Calculated properties

Calculations on ZrAuCl6 (space group P-1, #2) ((010) in-plane biaxial strain of -3%) with vdW-DF3-opt2 yield a volume per atom of 24.1 Å³/atom.
With PET-MAD-S 1.6 (machine-learned potential), we obtain for GaAl2BN4 (space group I-42m, #121) (pressure: 6 GPa) a volume per atom of 9.1 Å³/atom.
Calculations on CuZr2 (space group C2/m) with EAM (force field) yield a volume per atom of 19.8 Å³/atom. Experimentally, CuZr2 (I4/mmm) has a volume of 19.33 Å³/atom (diffraction).
Calculations on BaMg2PtAu (space group I4mm, #107) with DFT-PBEsol yield a volume per atom of 23.3 Å³/atom.
With DFT (LDA), we obtain for Cd3HgTe4 (space group R3m, #160) a volume per atom of 33.6 Å³/atom.
Calculations on IrRhCu2 (space group P4mm, #99) with DFT-r2SCAN yield a volume per atom of 12.8 Å³/atom.
With DFT-PBEsol, we obtain for Li2Tl2STe3 (space group C2) (+1% biaxial strain in the (001) plane) a volume per atom of 30.7 Å³/atom.
With DFT-r2SCAN, we obtain for Na2CrOCl5 (space group Cm, #8) a volume per atom of 23.6 Å³/atom.
With PET-OMat-S (machine-learned potential), we obtain for Pt2Si (space group P4/nmm) a volume per atom of 15.3 Å³/atom. Experiment gives Pt2Si (I4/mmm) a volume of 15.49 Å³/atom (diffraction).
With HISS, we obtain for RuPd2NiGe2 (space group P-4m2, #115) a volume per atom of 14.1 Å³/atom.
Calculations on Sr2TlInBr5Cl (space group P1, #1) with DFT-r2SCAN yield a volume per atom of 38.2 Å³/atom.
Calculations on TaNbC2 (space group Pmmn, #59) with TM yield a volume per atom of 11.1 Å³/atom.